Simulation summary

[PET-OMat-S (machine-learned potential)] stishovite (SiO2) (space group P42/mnm): volume = 8.0 Å³ per atom [experiment: volume 7.77 Å³/atom (300 K, diffraction)]
[LDA] LiF, +1.6% uniaxial strain along [001], other dimensions held: lowest optical phonon at the zone centre (negative if imaginary) = 302.1 cm⁻¹, mean electronic relative permittivity = 2.114, long-wavelength refractive index (mean over directions) = 1.454, birefringence (extraordinary less ordinary index) = 0.003 [experiment: unstrained LiF (Fm-3m): refractive index 1.39 (visible spectrum); unstrained LiF (rocksalt, Fm-3m): electronic permittivity 1.92 (long-wavelength electronic)]
[PET-MAD-S 1.6+D3(BJ) (machine-learned potential)] Cd6SeSTe4 (space group C222): formation energy = -0.61 eV per atom
[GGA-PBE] c-HfO2, at 6 GPa (remark: doubtful): lowest optical phonon at the zone centre (negative if imaginary) = 240.0 cm⁻¹
[rSCAN] GaAlAsSb (space group P3m1), -1.5% biaxial strain in the (0001) plane: energy relative to the unstrained cell = 5.534 meV/atom, mean in-plane stress, positive in tension = -2.220 GPa
[r²SCAN] TiMoN2 (space group Cc), +0.75% biaxial strain in the (100) plane: lattice constant a = 5.704 Å, lattice constant b = 10.10 Å, lattice constant c = 5.553 Å, density = 7.135 g/cm³, mean distance to the nearest neighbour = 2.141 Å, shortest distance from N to its first shell of neighbours = 2.118 Å
[PET-OMat-S (machine-learned potential)] HfSiSe (space group P4/nmm), +2% biaxial strain in the (001) plane, other dimensions held: energy relative to the unstrained cell = 12.73 meV/atom, mean in-plane stress, positive in tension = 5.140 GPa
[PET-OMat-S+D3(BJ) (machine-learned potential)] wurtzite AlN (space group P63mc): lowest optical phonon at the zone centre (negative if imaginary) = 229.5 cm⁻¹
[PET-OMat-S+D3(BJ) (machine-learned potential)] Pb4Te3Se (space group P-43m): formation energy = -0.16 eV per atom
[PBE+D3(BJ)] ZrSiTe (space group P4/nmm) (remark: doubtful): shear modulus (Hill average) = 63.63 GPa, Young's modulus (Hill average) = 153.7 GPa, elastic constant C11 = 203.9 GPa, elastic constant C12 = 55.12 GPa, elastic constant C13 = 66.67 GPa, elastic constant C33 = 82.14 GPa
[GGA-PBEsol] Sn2SSe, two-dimensional crystal: theoretical band gap = 0.90 eV
[LDA] In2Ga5As7 (space group R3m), +1% biaxial strain in the (0001) plane: energy relative to the unstrained cell = 2.145 meV/atom, mean in-plane stress, positive in tension = 1.409 GPa
[GGA-PBEsol] Hf2CrCN2 (space group I4/mmm), on the lattice of Hf2TiCN2: density of states within about 0.2 eV of the Fermi level = 0.318 states/eV per atom, spin polarisation near the Fermi level = 18.27 %, largest spin moment on one atom = 2.224 μB, Drude plasma energy (mean over directions) = 5.307 eV, Drude plasma energy (in the basal plane) = 6.099 eV, Drude plasma energy (along c) = 3.177 eV
[GGA-PBE] PtAu (space group P-6m2), +2.25% biaxial strain in the (0001) plane: mean Fermi velocity = 6.206 10⁵ m/s, mean in-plane stress, positive in tension = 5.870 GPa
[r²SCAN] TaSiGe2 (space group P-4m2): volume = 23.3 Å³ per atom
[GFN1-xTB (tight binding)] fluorite-type NiSi2, -1.2% biaxial strain in the (001) plane: energy relative to the unstrained cell = 0.028 meV/atom, mean in-plane stress, positive in tension = 0.149 GPa